DFT results

| formula | symmetry | system | experimental value | method | remark | result |
|---|---|---|---|---|---|---|
| YRu3P4 | P21/m | NSP calculation | - | r²SCAN+rVV10 | - | formation energy per atom -0.77 eV atom⁻¹ |
| TlSbO3 | R-3 | - | TlSbO3 (P6322): volume 17.40 Å³/atom (diffraction) | r2SCAN | - | average volume per atom 18.3 Å^3/atom |
| ZnScO2 | P3m1 | - | - | r2SCAN | - | ρ_calc 4.74 g cm⁻³; energy relative to competing phases 79 meV/atom; cohesive energy 5.54 eV atom⁻¹; D(EF) 0.03 per eV per atom |
| ZrNbSi2 | P-6m2 | - | - | r2SCAN | - | net magnetic moment μ 0.00 μ_B/atom |
| ScSb3Te6 | P21/m | - | - | r²SCAN+rVV10 | - | formation energy per atom -0.45 eV atom⁻¹ |
| SrCu3O4 | Pm-3n | - | - | r²SCAN+U | not an altermagnet | spin polarisation of the current along its most favourable direction 0.00 %; maximum altermagnetic splitting ΔE_max 0.00 eV; avg. altermagnetic splitting ΔE_avg 0.000 eV |
| Ba3Mo2As4 | C2/m | - | - | r2SCAN | - | ρ_calc 5.53 g cm⁻³; energy relative to competing phases 72 meV/atom; cohesive energy 4.11 eV atom⁻¹; D(EF) 0.17 per eV per atom |
| Ra2ThMoO6 | Fm-3m | - | - | HSE06 | - | net magnetic moment μ 0.00 μ_B/atom |
| CaIr3 | P3m1 | - | - | r2SCAN | - | net magnetic moment μ 0.00 μ_B/atom |
| VSbO4Se | P21 | - | - | r²SCAN+U+rVV10 | - | calculated bandgap energy 1.19 eV |
| Ge2SiO6 | P42/mnm | - | - | HSE06 | - | Young's modulus calculated with HSE06 427 GPa; elastic shear modulus 172.4 GPa; bulk modulus calculated with the HSE06 hybrid functional 273 GPa |
| AgMg2(PO4)2 | I4cm | - | - | r2SCAN | - | incompressibility 76 GPa |